CaAlSiN₃ (Cc, #9) was studied in PBE, where its unit-cell edge length a equals 9.915 Å, its unit-cell edge length b equals 5.690 Å, its lattice parameter c equals 5.071 Å and its beta equals 90.10 deg.

Within revPBE, kieserite-type FeSO₄·H₂O is found to have an incompressibility of 39 GPa. In the lab, it shows a bulk modulus of 45.2 GPa (high-pressure XRD).

orthorhombic Ag₈SiS₆ was studied in r2SCAN (remark: it relaxed far from the starting structure), where its mean atomic volume equals 19.8 Å³/atom. In experiments on Ag8SiS6 (Pna21), the volume is 19.59 Å³/atom (diffraction).

celestine (SrSO₄) (Pnma, #62) was studied in rev-vdW-DF2, where its mean atomic volume equals 12.9 Å³/atom. As measured, SrSO4 (Pnma) has a volume of 12.78 Å³/atom (diffraction).

Li₂WO₃(TeO₃) (P2₁/c, #14) was studied in PBEsol, where its calculated band-gap energy equals 3.37 eV.

CdCl2-type NiI₂ was studied in PBE0, where its calculated minimum direct band gap equals 3.26 eV. In experiments on NiI2 (P-3m1), the band gap is 2.03 eV (film, 1 layer, 2 K, scanning tunnelling spectroscopy).

Within B3LYP, CaC₂ (I4/mmm, #139) is found to have a unit-cell edge length a of 3.932 Å and a lattice parameter c of 6.400 Å. Experiment gives CaC2 (I4/mmm) a = 3.89, c = 6.38 Å (I, tetragonal).

Within HSEsol, Cr₂AlC MAX phase is found to have an incompressibility of 120 GPa. In the lab, it shows a bulk modulus of 166 GPa (compression in a diamond-anvil cell).

orthorhombic GeS2 (Fdd2) was studied in SCAN, where its mean atomic volume equals 26.4 Å³/atom. In experiments on GeS2 (Fdd2), the volume is 24.82 Å³/atom (diffraction).

Cs₂Ba₃(P₂O₇)₂ (P2₁2₁2₁, #19) was studied in optB86b-vdW, where its ΔHf equals -2.76 eV per atom.

α-V₂O₅ (Pmmn, #59) was studied in B3LYP, where its calculated minimum direct band gap equals 4.25 eV. When it is measured, the smallest direct gap is 2.3 eV (powder, diffuse reflectance).

Within BEEF-vdW, Li₂In₂SiSe₆ (Cc, #9) is found to have a mean atomic volume of 26.8 Å³/atom. Experiment gives Li2In2SiSe6 (Cc) a volume of 25.07 Å³/atom (296 K, diffraction).